Calculated properties

## Co3P (space group P4/nmm)
GGA-PBEsol results
cell volume per atom: 11 Å^3/atom

## MnPtGe (space group Pnma)
r²SCAN results
largest atom-resolved magnetic moment: 4.15 Bohr magnetons
spontaneous magnetization: 0.00 T
magnitude of the spin polarisation P at the Fermi energy: 0.00 %
E(lowest non-FM order) − E(FM): -50 meV per magnetic atom
expt.: MnPtGe (P-62c): saturation moment per atom = 1.1 μB (powder, 1.8 K, SQUID magnetometry)